Simulation summary

[r2SCAN] Ba2Bi3 (space group Immm): volume = 39 Å³ per atom [experiment: volume 38.43 Å³/atom (293 K, diffraction)]
[r2SCAN] Al2 Ga2 La1 (space group I4/mmm), nonmagnetic calculation: volume = 20 Å³ per atom
[r2SCAN] Ga4 S7 Sn1 (space group Pc): volume = 24 Å³ per atom [experiment: volume 22.91 Å³/atom (293 K, diffraction)]
[r2SCAN] Ca4 O20 Si4 Sn1 Ti3 (space group P-1): volume = 12 Å³ per atom
[r2SCAN] Al1 Ca1 Gd1 O4 (space group I4mm): volume = 11 Å³ per atom
[r2SCAN+rVV10] As1 In1 Te3 (space group P2_1/c): volume = 36 Å³ per atom
[r2SCAN] Mg3(PO4)2 (space group P-1): volume = 11 Å³ per atom [experiment: Mg3(PO4)2 (P21/c): volume 12.24 Å³/atom (296 K, diffraction)]
[r2SCAN+U] Li7 O16 W5 (space group P-1): volume = 11 Å³ per atom